manganese arsenide (P6_3/mmc)
functional: r²SCAN
highest magnetic moment on any atom: 4.06 Bohr magnetons
spontaneous magnetization: 1.29 T
unsigned degree of spin polarisation at E_F: 50 %
energy change from FM to the most stable non-FM ordering: 42 meV per magnetic atom
measured: MnAs (NiAs type, P63/mmc): ordered moment 2.7 μB (powder, for Mn, 293 K, magnetic form factor extrapolated to zero scattering vector, neutron diffraction); MnAs (hexagonal, P63/mmc): saturation magnetisation 0.842 T

Fe2NaO12S2Sb (P-1)
functional: r2SCAN+rVV10
highest magnetic moment on any atom: 3.87 Bohr magnetons
spontaneous magnetization: 0.00 T
energy change from FM to the most stable non-FM ordering: -30 meV per magnetic atom

NbS26Ti6V7 (P-3)
functional: r²SCAN
remark: the magnetic order is undecided
highest magnetic moment on any atom: 1.86 Bohr magnetons
spontaneous magnetization: 0.00 T
energy change from FM to the most stable non-FM ordering: -23 meV per magnetic atom

O12Re2Sc5 (C2/m)
functional: r²SCAN
highest magnetic moment on any atom: 0.22 Bohr magnetons
spontaneous magnetization: 0.00 T
energy change from FM to the most stable non-FM ordering: -3 meV per magnetic atom

Cr5O12 (R-3)
functional: r2SCAN+U
highest magnetic moment on any atom: 2.28 Bohr magnetons
spontaneous magnetization: 0.00 T
energy change from FM to the most stable non-FM ordering: -16 meV per magnetic atom

TiO (Pm-3m)
functional: r²SCAN
highest magnetic moment on any atom: 0.23 Bohr magnetons
spontaneous magnetization: 0.21 T
unsigned degree of spin polarisation at E_F: 14 %
energy change from FM to the most stable non-FM ordering: 7.4 meV per magnetic atom

Co2W4O11Te2 (I4/mmm)
functional: r²SCAN
remark: the magnetic order is undecided
highest magnetic moment on any atom: 1.85 Bohr magnetons
spontaneous magnetization: 0.15 T
unsigned degree of spin polarisation at E_F: 1 %
energy change from FM to the most stable non-FM ordering: 0.0 meV per magnetic atom

Cu16La7O32Pb (P1)
functional: r2SCAN+U
remark: the magnetic order is undecided
highest magnetic moment on any atom: 0.63 Bohr magnetons
spontaneous magnetization: 0.12 T
energy change from FM to the most stable non-FM ordering: 0.0 meV per magnetic atom

BaHfTe2 (P6_3/mmc)
functional: r2SCAN+rVV10
remark: the magnetic order is undecided
highest magnetic moment on any atom: 0.03 Bohr magnetons
spontaneous magnetization: 0.01 T
unsigned degree of spin polarisation at E_F: 11 %

BeHfTe (P4/nmm)
functional: r2SCAN+rVV10
highest magnetic moment on any atom: 0.35 Bohr magnetons
spontaneous magnetization: 0.00 T
unsigned degree of spin polarisation at E_F: 0.00 %
energy change from FM to the most stable non-FM ordering: -6.3 meV per magnetic atom

CaMnSi (P4/nmm)
functional: r2SCAN+rVV10
highest magnetic moment on any atom: 3.72 Bohr magnetons
spontaneous magnetization: 0.00 T
energy change from FM to the most stable non-FM ordering: -299 meV per magnetic atom
measured: ordered moment 2.84 μB (powder, for Mn, neutron diffraction)

Lu2C (P-3m1)
functional: r²SCAN
remark: the magnetic order is undecided
highest magnetic moment on any atom: 0.02 Bohr magnetons
spontaneous magnetization: 0.04 T
unsigned degree of spin polarisation at E_F: 46 %